First-principles data

1. monoclinic LiBaMnF6 in Cc: PBE+U magnetic moment per atom 0.44 Bohr magnetons per atom
2. rhombohedral KNa4AgSb2 in R-3m: r2SCAN meta-GGA me* 0.52 mₑ
3. CuPt-ordered In0.5Ga0.5P in R3m, +1% axial strain in the [0001] direction: GFN1-xTB (tight binding) V/N 24.2 Å³ per atom
4. 3C-silicon carbide in F-43m, ε_biax = +4.5% in the (001) plane, all other strains zero: PBE+D3 mean clamped-ion dielectric constant 7.255, mean long-wavelength refractive index 2.693, extraordinary minus ordinary refractive index -0.041; vs measured: unstrained SiC (6-layer polytype, P63mc): size of the birefringence 0.043 (at 589 nm, Thibault's sodium-light value); unstrained SiC (F-43m): electronic permittivity 6.52; unstrained SiC (cubic, F-43m): refractive index 2.65 (at 589 nm)